orthorhombic Ti3Nb2VGeSi2 [Amm2, orthorhombic]
functional: HSE03
density of states within about 0.2 eV of the Fermi energy: 0.584 states/eV per atom

trigonal RbZnCrF6 [P312, trigonal]
functional: LDA
magnetic moment: 0.33 μB/atom

monoclinic H4FeO2Br2 [C2/m, monoclinic], 90° magnetic spiral
functional: LDA
density of states within about 0.4 eV of the Fermi energy: 0.346 states/eV per atom
maximum local spin moment: 3.483 μB
total energy with respect to the ferromagnetically initialised state: -2.746 meV per Fe atom

monoclinic Ba2Au6MgTl5 [Pm, monoclinic]
functional: PET-MAD-S 1.6 (machine-learned potential)
atomic volume: 26.0 Å³/atom

tetragonal BaSrZrTaO6 [P42/mmc, tetragonal]
functional: HISS+SOC
calculated band gap: 0.00 eV

hexagonal Nb12AlSi5C6 [P-62m, hexagonal]
functional: OFR2
remark: doubtful: it includes the strain energy of another functional's geometry
E_form: -0.62 eV per atom

rhombohedral CH6BF4N3 [R3m, rhombohedral]
functional: PET-OMat-S+D3(BJ) (machine-learned potential)
atomic volume: 9.3 Å³/atom
measured: volume = 9.73 Å³/atom (diffraction)

monoclinic HfZrSeO5 [Pm, monoclinic], uniaxial strain ∥ [010]: -1.5%, transverse dimensions constant
functional: MVS
calculated lowest direct band-gap energy E_dir: 1.293 eV

orthorhombic Mg2Au2Ga [Immm, orthorhombic]
functional: BLYP
remark: doubtful: it relaxed to a cell whose proportions differ from the given one's by over 8%
atomic volume: 20.6 Å³/atom

orthorhombic In2LaPt [Cmcm, orthorhombic]
functional: PBEsol
bulk modulus B: 90 GPa

hexagonal Hf3Zr3PtSb2 [P-62m, hexagonal], biaxially strained by -1% in the (0001) plane
functional: MS-B86bl
atomic volume: 21.2 Å³/atom

orthorhombic Ti6CrCo5 [Cmmm, orthorhombic]
functional: PBEsol+DMFT
calculated band gap: 0.00 eV

orthorhombic YBO2Se [Cmc21, orthorhombic]
functional: PBEsol
E_form: -2.53 eV per atom

PtGeS [Pca21]
functional: mBJ
effective mass of electrons: 0.26 m₀

triclinic AuFeIBr3 [P1, triclinic]
functional: HSE06+D3
calculated band gap: 1.82 eV

rhombohedral SbAlO3 [R3m, rhombohedral]
functional: r2SCAN
isotropic shear modulus μ (Hill approximation): 55.30 GPa
Hill Young's modulus EH: 143.5 GPa
isotropic Poisson ratio (VRH): 0.298
polycrystalline P-wave velocity: 5.772 km s⁻¹
vt (polycrystal): 3.098 km s⁻¹
Debye temperature from elastic constants: 458.4 K